Calculated properties

| formula | space group | functional | cell volume per atom [A^3/atom] | experimental value |
|---|---|---|---|---|
| HfZr4N6 | Cmcm | r2SCAN | 12.2 | - |
| YTa3N6 | P21/m | r2SCAN | 11.1 | - |
| Sm5Ga2Bi | I4/mcm | r2SCAN | 28.5 | - |
| Ti2Nb3Mo4 | P-3m1 | r2SCAN | 16.4 | - |
| Sr24ZnIr7O48 | P-1 | r2SCAN | 14.1 | - |
| YAlSe3 | Pm | r²SCAN+rVV10 | 27.7 | - |
| Rb2NiAs2 | Cmcm | r²SCANh | 29.0 | - |
| Sr2Si5N8 | Pmn2_1 | r²SCANh | 12.1 | - |
| ZnSnF6 | R-3 | r²SCAN+rVV10 | 12.7 | volume = 13.55 Å³/atom (diffraction) |
| CsZr2(AsO4)3 | R-3c | r2SCAN | 16.5 | - |
| TiSn7O16 | Immm | r2SCAN | 11.9 | - |
| ErCo2Si2 | I4/mmm | r2SCAN | 14.2 | volume = 14.56 Å³/atom (295 K, diffraction) |
| 2H-AgFeO2 | P6_3/mmc | r²SCAN+U | 12.5 | AgFeO2 (R-3m): volume = 12.39 Å³/atom (diffraction) |
| Na2TiGeO5 | P4/nmm | r2SCAN | 12.6 | volume = 13.74 Å³/atom (diffraction) |
| GdPdCd | P-62m | r2SCAN | 22.0 | volume = 21.67 Å³/atom (diffraction) |
| CeCu2Ge2 | I4/mmm | r2SCAN | 17.6 | - |